| Formula | Symmetry | Method | Remark | Volume [Å³/atom] | observed |
|---|---|---|---|---|---|
| L21 GaMnRu2 | - | r2SCAN | - | 13.2 | - |
| alpha-MnSO4 | - | LAK | - | 12.2 | volume = 12.09 Å³/atom (diffraction) |
| monoclinic VLaO4 | - | optB86b-vdW | - | 13.8 | volume = 13.91 Å³/atom (diffraction) |
| empressite (AgTe) | - | PBE+D3 | - | 24.7 | volume = 25.74 Å³/atom (diffraction) |
| cotunnite-type SrH2 | Pnma | revTPSS | - | 14.7 | volume = 14.93 Å³/atom (293 K, diffraction) |
| orthorhombic SnGa2GeS6 | No. 43 | B3LYP | - | 26.6 | volume = 23.79 Å³/atom (298 K, diffraction) |
| orthorhombic Ba5B3O9F | No. 62 | BLYP | - | 17.4 | volume = 16.12 Å³/atom (293 K, diffraction) |
| A15 AuZr3 | - | revTPSS | - | 20.4 | volume = 20.64 Å³/atom (diffraction) |
| full-Heusler SnHfRu2 | - | r²SCAN+rVV10 | - | 16.2 | - |
| Tl2Ba2CaCu2O8 | I4/mmm | rVV10 | - | 15.2 | volume = 14.52 Å³/atom (diffraction) |
| orthorhombic Ga2Ru | No. 70 | PET-OMATPES (a learned potential that was trained on r²SCAN), at its own relaxed structure and not DFT's | - | 14.0 | - |
| rutile SnO2 | P42/mnm | r²SCAN+rVV10 | - | 12.0 | volume = 11.91 Å³/atom (diffraction) |
| half-Heusler SnPtMn | No. 216 | vdW-DF-cx | - | 19.3 | volume = 20.48 Å³/atom (diffraction) |
| Cs2MgSn3Se8 | P212121 | B3LYP | it relaxed far from the starting structure | 41.2 | volume = 33.29 Å³/atom (293 K, diffraction) |
| triclinic K2B4O7 | No. 2 | PET-MAD (a learned potential that was trained on r²SCAN), at its own relaxed structure and not DFT's | - | 11.9 | volume = 11.92 Å³/atom (diffraction) |
| Cs2AgBiBr6 | Fm-3m | rev-vdW-DF2 | - | 36.0 | - |